Calculated properties

compound, symmetry, case, method, remark, result, expt.
MgMo2P4Zn, "P-3m1, trigonal", -, LDA, -, density of states within about 0.2 eV of the Fermi level 0.249 states/eV per atom, -
Ag2HfSe3, "C2/m, monoclinic", at 2 GPa, PBEsol, -, volume 21.7 Å³ per atom, -
AlLu3Ru2, "P4/mmm, tetragonal", -3.6% biaxial strain in the (001) plane, r2SCAN, -, lattice constant a 3.261 Å; lattice constant c 10.66 Å; density 11.05 g/cm³; mean distance to the nearest neighbour 2.860 Å; shortest distance from Ru to its first shell of neighbours 2.805 Å; longest distance from Ru to its first shell of neighbours 2.875 Å, -
In3Al2P2Sb3, R3m, "+2.4% uniaxial strain along [1-100], other dimensions held", PET-OMat-S (machine-learned potential), -, "energy relative to the unstrained cell 4.476 meV/atom; uniaxial stress, positive in tension 1.940 GPa", -
As8Te3, "R-3m, rhombohedral", "-4.5% biaxial strain in the (0001) plane, other dimensions held", r²SCAN+D3(BJ), -, calculated band gap 0.00 eV, -
MnFeCoNi, I-4m2, -, LDA, without LO-TO splitting, highest zone-center phonon frequency 307 cm⁻¹, -
AgHg2InSe4, Ama2, -, r2SCAN, -, volume 28.9 Å³ per atom, -
B2CdO4, "I4/m, tetragonal", -3.6% uniaxial strain along [001], LDA, -, calculated smallest direct gap 3.748 eV, -
Cl3InK, "R3, rhombohedral", -, PET-MAD-S 1.6+D3(BJ) (machine-learned potential), -, shear modulus (Hill average) 6.17 GPa; Young's modulus (Hill average) 16.75 GPa; elastic constant C11 32.58 GPa; elastic constant C12 21.29 GPa; elastic constant C13 15.50 GPa; elastic constant C33 19.24 GPa, -
GeO6Si2, "C222, orthorhombic", -, PBE0@PBE, -, calculated smallest direct gap 7.482 eV, -
Ba2FeO5, "I4mm, tetragonal", spins 120° spiral, PBEsol, "doubtful: the average over energy may be far from the value at the Fermi level itself, and can even change the other way", density of states within about 0.4 eV of the Fermi level 0.450 states/eV per atom, -
CaPdAlGe, R3m, -, PBEsol, -, volume 20.4 Å³ per atom, -
FeNi, "P4_2/mmc, tetragonal", started as P42/mmc, HSE06, doubtful: it includes the strain energy of another functional's geometry, formation energy -0.17 eV per atom, -
Ag2PSbSr2, "P-6m2, hexagonal", +4.5% biaxial strain in the (10-10) plane, BLYP, -, density of states within about 0.2 eV of the Fermi level 0.058 states/eV per atom, -
Al2GaMg2, "P2/m, monoclinic", -, RPA@r²SCAN, doubtful: it includes the strain energy of another functional's geometry, formation energy -0.03 eV per atom, -
AlPbY4Zn4, "P4/m, tetragonal", "-2.4% biaxial strain in the (100) plane, other dimensions held", HSE06, -, "density of states within about 0.2 eV of the Fermi level 0.405 states/eV per atom; energy relative to the unstrained cell 14.40 meV/atom; mean in-plane stress, positive in tension -4.412 GPa", -
CFI3, "Pnma, orthorhombic", at 1.5 GPa, r²SCAN+D3(BJ), -, lattice constant a 8.388 Å; lattice constant b 10.25 Å; lattice constant c 6.648 Å; density 4.784 g/cm³; mean distance to the nearest neighbour 1.838 Å; shortest distance from C to its first shell of neighbours 1.353 Å, -
AuFeMnPd, "I-4m2, tetragonal", -, OFR2, -, net magnetic moment 0.23 μB per atom, -
Al6MoRu2, "Fmmm, orthorhombic", -, PBEsol, -, formation energy -0.45 eV per atom, -
Se8Ti3W, "P-6m2, hexagonal", -, rev-vdW-DF2, -, density of states within about 0.4 eV of the Fermi level 0.423 states/eV per atom, -
C4VZr4, "I4/m, tetragonal", -, r2SCAN, -, density 6.271 g/cm³; mean distance to the nearest neighbour 2.189 Å; lattice constant a 7.218 Å; lattice constant c 4.715 Å; mean distance from the V site to its 4 nearest neighbours 2.181 Å, -
Nb6Cr2Sn, Imm2, -1.5% biaxial strain in the (001) plane, MS2, -, density of states within about 0.2 eV of the Fermi level 0.994 states/eV per atom, -
1T-ZrTe2, P-3m1, +1.6% uniaxial strain along [1-100], LDA, -, density of states within about 0.2 eV of the Fermi level 0.325 states/eV per atom; mean Fermi velocity 4.175 10⁵ m/s, -
AgCoCu2, "Pmm2, orthorhombic", -, HSE03, -, density of states within about 0.2 eV of the Fermi level 0.317 states/eV per atom; spin polarisation near the Fermi level -30.21 %; largest spin moment on one atom 2.192 μB, -
AlRh4Sc2Zn, "P4/mmm, tetragonal", -, PBEsol, -, lowest optical phonon at the zone centre (negative if imaginary) 116.2 cm⁻¹, -
KInBr3, R3, -, LDA, -, calculated smallest direct gap 1.370 eV, -
CaZnOS, P63mc, -, MACE-MPA-0 (machine-learned potential), -, formation energy -1.95 eV per atom, -
C34H42N6NiS4, P-1, at 2 GPa, vdW-DF3-opt1, doubtful: the cell isn't fully relaxed, volume 8.6 Å³ per atom, "C34H42N6NiS4 (P-1) at ambient pressure: volume 10.96 Å³/atom (296 K, diffraction)"
O3PbTi, "Amm2, orthorhombic", -, PBEsol, -, calculated smallest direct gap 2.266 eV, -
Ag4Au5Zn, "P2/m, monoclinic", -, PET-OMat-S (machine-learned potential), -, shear modulus (Hill average) 18.00 GPa; Young's modulus (Hill average) 51.16 GPa; Poisson's ratio (Hill average) 0.421; longitudinal speed of sound in a polycrystal 3.069 km/s; transverse speed of sound in a polycrystal 1.133 km/s; elastic Debye temperature 147.3 K, -
Cu3SbS4, P-43m, -, optB88-vdW, -, calculated band gap 0.00 eV, "Cu3SbS4 (famatinite, I-42m): band gap 0.74 eV (298 K)"
Mg5Se4SnTe2, "P3m1, trigonal", -, PBEsol, -, mean electron effective mass 0.86 electron masses, -